Calculated properties

We ran HSE06, with the vacuum from r2SCAN+rVV10 on the (110) surface of tetragonal TlPb2O2Br [No. 99] and found that its ionisation energy by HSE06 is 4.70 eV and its electron affinity by HSE06 at the most stable face is 2.82 eV.
When colquiriite LiCAF is calculated with HSE06, the calculated least direct gap is 10.26 eV. Experimentally, LiCaAlF6 (P-31c) has an optical gap of 11.07 eV (VUV absorption edge at 112 nm).
We ran r2SCAN on cubic Ba2La6Sb7 [No. 225] and found that its density is 5.51 g/cm³, its energy above competing phases is 212 meV/atom, its cohesive energy is 4.28 eV/atom and its states at Fermi level is 0.09 per eV per atom.
When Pd8Zn2P [P4/mmm] is calculated with r2SCAN, the density is 10.43 g/cm³, the energy above competing phases is 26 meV/atom, the cohesive energy is 3.99 eV/atom and the states at Fermi level is 0.57 per eV per atom.
We ran band alignment in G0W0 (on r2SCAN's bands) on the (100) surface of PdS6Br2 [P21/c] and found that its ionisation energy by G0W0 is 7.57 eV and its electron affinity by G0W0 is 4.49 eV.
When HgInIO6 [P321] is calculated with HSE06+D3, the calculated least direct gap is 1.86 eV, the density is 7.67 g/cm³ and the energy above competing phases is -45 meV/atom.
When trigonal Li2PbF6 (lithium hexafluoroplumbate) [No. 162] is calculated with r2SCAN+rVV10, the density is 5.60 g/cm³, the energy above competing phases is -79 meV/atom and the cohesive energy is 3.97 eV/atom.
We ran r2SCAN on hexagonal ZrFeAs [No. 189] and found that its density is 7.76 g/cm³, its energy above competing phases is 116 meV/atom, its cohesive energy is 5.18 eV/atom and its states at Fermi level is 0.38 per eV per atom.
We ran VASP (PBEsol with hybrid band edges) on CuI, doped with 10^16 cm⁻³ Li, grown at 350 °C with anion share 0.69 and found that its log10 of the holes per cm³ is 19.05, its acceptor level is 0.150 eV, its log10 of the solubility per cm³ is 21.44 and its supersaturation is -0.672 eV.
When orthorhombic BaErCuSe3 [No. 63] is calculated with r2SCAN (remark: 4f moments left out), the net moment is 0.0 μB per atom.
When rhombohedral Ba2SrPt2 [No. 148] is calculated with r2SCAN, the density is 7.63 g/cm³, the energy above competing phases is 6 meV/atom, the cohesive energy is 4.23 eV/atom and the states at Fermi level is 0.44 per eV per atom.
We ran r2SCAN+rVV10 on the (11-22) surface of hexagonal TlCl3 (thallium(III) chloride) [No. 190] and found that its surface energy is 0.2 J/m².